Computed values

Al7P2As5 (R3m), ε_biax = -1% in the (0001) plane
functional: PET-MAD-S 1.6 (machine-learned potential)
volume per atom: 22 Å³/atom

layered LiCoO2, ε_biax = -1.5% in the (11-20) plane
functional: PBE
average electron effective mass: 1.60 m_0

ScTaH2 (Pmmm)
functional: r2SCAN
computed VBM–CBM gap: 0.0 eV

Pb2SSe (R-3m)
functional: PBEsol
computed minimum direct band gap: 0.165 eV
expt.: PbS0.5Se0.5 (alloy, Fm-3m): band gap 0.33 eV (300 K)